## ilmenite-type MnGeO3
r2SCAN+U results
maximum local magnetic moment: 4.16 μ_B
μ_0M: 0.00 T
energy of the lowest non-ferromagnetic order relative to the ferromagnetic state: -41 meV per magnetic atom
lab value: ordered moment 4.6 μB (for Mn, 4.2 K, time-of-flight neutron powder diffraction)

## RbAl2NbO6 [P-31m]
r2SCAN+rVV10 results
V/N: 15.1 Å3/atom